compound & symmetry & case & functional & remark & result & expt. \\
\hline
orthorhombic InGa$_{5}$AlP$_{7}$ & Imm2 & point defect Cd$_{Ga}$ (site 3 of 5), 1 in 10 & optB88-vdW & - & calculated widest gap near the Fermi level 1.175 eV; calculated gap between filled and empty levels 0.000 eV & - \\
SiO2 & Ibam & - & OFR2 & - & calculated widest gap near the Fermi level 5.629 eV; calculated gap between filled and empty levels 5.629 eV & SiO2 (quartz, P3121): band gap = 9.0 eV (approximate) \\
scheelite-type ZrSiO$_{4}$ & - & - & r²SCANh & - & calculated widest gap near the Fermi level 5.723 eV; calculated gap between filled and empty levels 5.723 eV & ZrSiO4 (body-centred tetragonal, I41/amd): band gap = 6.5 eV (approximate) \\
tetragonal MgAg$_{2}$TiS$_{4}$ & I$\bar{4}$ & point defect Br$_{S}$, 1 in 16 & TASK & doubtful & calculated widest gap near the Fermi level 1.414 eV & - \\
monoclinic CaGe$_{3}$S$_{4}$ & Pm & - & LDA & - & calculated widest gap near the Fermi level 0.695 eV; calculated gap between filled and empty levels 0.695 eV & - \\
orthorhombic In$_{2}$Al$_{3}$As$_{3}$Sb$_{2}$ & Imm2 & neutral point defect v$_{Sb}$ (next to 4 In), 50-atom cell & PBEsol & - & calculated widest gap near the Fermi level 0.625 eV; calculated gap between filled and empty levels 0.000 eV & - \\
tetragonal CoCr$_{2}$O$_{4}$ & I4$_{1}$/amd & point defect Ga$_{Co}$, 1 in 4 & r²SCANh & doubtful: the moment doesn't fit the electron count, so bands are partly filled on this k-mesh & calculated widest gap near the Fermi level 1.992 eV; calculated gap between filled and empty levels 0.000 eV; net spin moment of the cell 15.75 μB; largest spin moment on one atom 2.959 μB & undoped CoCr2O4 (Fd-3m): band gap = 2.5 eV (single crystal, 10 K, optical conductivity onset from reflectivity) \\
alpha-P$_{3}$N$_{5}$ & C2/c & point defect As$_{P}$ (site 2 of 2), 16.7% As & DD-RSH-CAM & - & calculated widest gap near the Fermi level 6.555 eV; calculated gap between filled and empty levels 6.555 eV & P3N5 (amorphous): optical gap = 5.1 eV (film, approximate value) \\